Q: What does PET-OMat-S (machine-learned potential) give for ordered Ge0.5Si0.5O2 (P2_1, #4)?
A: The V/N is 15.5 Å^3/atom.

Task: estimate the PET-OMat-S (machine-learned potential) result for AuTe2I (Pmma, #51) (-2.4% uniaxial strain parallel to [010]).
Answer: V/N 31.9 Å^3/atom
As measured, unstrained AuTe2I (Pmma) has a volume of 30.24 Å³/atom (diffraction).

Q: What does DFT-r2SCAN give for LuIn3 (Pm-3m, #221)?
A: The V/N is 23.8 Å^3/atom.
Measurements on it find a volume of 23.59 Å³/atom (diffraction).

Q: What does DFT-PBEsol give for Cd3Sb2 (Pn-3m, #224)?
A: The V/N is 30.1 Å^3/atom.

Q: What does DFT-PBEsol give for YGa2AlN4 (Pm) (+0.8% uniaxial strain along [100])?
A: The V/N is 12.6 Å^3/atom.

Task: estimate the DFT-r2SCAN result for WNbAl10 (P312, #149).
Answer: V/N 15.5 Å^3/atom

Q: What does DFT-PBEsol give for Ge2Si3 (Imm2)?
A: The V/N is 21.0 Å^3/atom.

Task: estimate the DFT-PBE result for BaNi8As4 (I4/m, #87).
Answer: V/N 15.1 Å^3/atom